Benchmark for Ca2InSbO6 (P21/c)

Band gap
- calculated, HSE06 hybrid DFT: 4.10 eV
- calculated, DD-r²SCANH with spin-orbit coupling: 5.32 eV
- calculated, r2SCAN meta-GGA: 3.16 eV
- lab: 4.5 eV (powder, diffuse reflectance)